DFT results

Calculations on RbHgAuSnTe4 (C2) with DFT-r2SCAN yield a heat of formation of -0.5 eV/atom.
With DFT-r2SCAN, we obtain for trigonal SrLa4Ti4O15 (P-3c1) a heat of formation of -3.6 eV/atom.
With revTPSS, we obtain for tetragonal Mo2CuGa2Al3 (P-4m2) a heat of formation of -0.3 eV/atom.
Calculations on tetragonal Ti2Ni2Cd (P4/mbm) with DFT-r2SCAN yield a heat of formation of -0.3 eV/atom.
With DFT-r2SCAN, we obtain for monoclinic Tl2GaGe2Si2BO12 (C2/c) a heat of formation of -2.2 eV/atom.
Calculations on rhombohedral WMoS4 (R3m) with r²SCAN+rVV10 yield a heat of formation of -1.0 eV/atom.
With DFT-r2SCAN, we obtain for tetragonal TaPd2Pt (I4/mmm) a heat of formation of -0.6 eV/atom.
With optB86b-vdW, we obtain for 1T-platinum ditelluride a heat of formation of -0.4 eV/atom. When it is measured, the formation enthalpy is -81 kJ/mol, or -0.28 eV/atom (powder, 298.15 K, calorimetry).
With DFT-r2SCAN, we obtain for orthorhombic CoAlB4 (Cmmm) (ISPIN = 1) a heat of formation of 0.0 eV/atom.
Calculations on orthorhombic gallium oxychloride (Pca2_1) with HSE06+D3 yield a heat of formation of -1.7 eV/atom.
With DFT-r2SCAN, we obtain for tetragonal Nb3V5O20 (P4) a heat of formation of -2.6 eV/atom.
With DFT-r2SCAN, we obtain for tetragonal indium sesquioxide (P4_2cm) (ISPIN = 1) a heat of formation of -1.8 eV/atom. Experiment gives In2O3 (Ia-3) a formation enthalpy of -221.3 kcal/mol (298 K).
With DFT-HSE06, we obtain for orthorhombic Na2CdGeO4 (Pmn2_1) a heat of formation of -1.6 eV/atom.
Calculations on monoclinic Rb2AsTe2 (C2/m) with DFT-r2SCAN yield a heat of formation of -0.8 eV/atom.
Calculations on pyrochlore Y2Hf2O7 (Fd-3m) with DFT-r2SCAN yield a heat of formation of -3.8 eV/atom.
Calculations on trigonal yttrium titanium tantalate (P312) with DFT-r2SCAN yield a heat of formation of -3.5 eV/atom.
Calculations on orthorhombic Tl2RuO4 (Pnma) with r²SCAN+U yield a heat of formation of -0.8 eV/atom.
Calculations on orthorhombic LaCuO3 (Cmce) (ISPIN = 1) with r²SCAN+U yield a heat of formation of -2.2 eV/atom.
With DFT-r2SCAN, we obtain for orthorhombic LaMg4Pd (Pmma) a heat of formation of -0.4 eV/atom.
Calculations on orthorhombic strontium orthostannate (Cmce) with DFT-r2SCAN yield a heat of formation of -2.6 eV/atom.
With r²SCAN+rVV10, we obtain for Tl2In10Sn3Te19 (C2) a heat of formation of -0.4 eV/atom.
With r²SCAN+rVV10, we obtain for hexagonal Sc3Al3C2O5 (P6_3/mmc) a heat of formation of -2.6 eV/atom.
Calculations on cubic YPd3O4 (Pm-3n) with DFT-PBEsol yield a heat of formation of -1.4 eV/atom.
Calculations on tetragonal Mo2Co (I4/mcm) with DFT-r2SCAN yield a heat of formation of 0.1 eV/atom.
Calculations on Li2Mn2OF6 (P-1) with r²SCAN+U yield a heat of formation of -2.8 eV/atom.
With DFT-HSE06, we obtain for tetragonal CaTiN2 (I-42d) a heat of formation of -1.4 eV/atom.
Calculations on Ta9Nb4O10 (P4/mmm) with DFT-r2SCAN yield a heat of formation of -1.9 eV/atom.
Calculations on monoclinic AcSbSe3 (P2_1/c) with r²SCANh yield a heat of formation of -1.4 eV/atom.
With DFT-r2SCAN, we obtain for monoclinic TaWNi2B2 (P2_1/m) a heat of formation of -0.5 eV/atom.
With DFT-r2SCAN, we obtain for tetragonal Mn6AlSi (P4/mmm) a heat of formation of -0.2 eV/atom.
With PBE0, we obtain for triclinic Zn2Ti3O8 (P-1) a heat of formation of -2.7 eV/atom.
Calculations on hexagonal W3O6(P2O7) (P-62m) with r²SCAN+rVV10 yield a heat of formation of -2.3 eV/atom.